DFT results

crystal & symmetry & case & method & volume [Å³/atom] & expt. \\
\hline
full-Heusler TiFe$_2$Ge & No. 225 & - & DFT-LDA & 11 & - \\
monoclinic InBi & No. 12 & - & GGA-PBEsol & 29 & InBi (P4/nmm): volume 29.88 Å³/atom (diffraction) \\
trigonal Hg$_3$SSe$_2$ & No. 156 & +2% uniaxial strain along [0001] & MACE-MPA-0 (machine-learned potential) & 30 & - \\
orthorhombic FeCo$_3$ & No. 59 & at 5 GPa & GGA-PBEsol & 10 & - \\